DFT (r2SCAN) run on BaAg2GeS4 (I-42m) finished: volume = 23.7 Å³/atom; vs lab value: volume 23.36 Å³/atom (diffraction)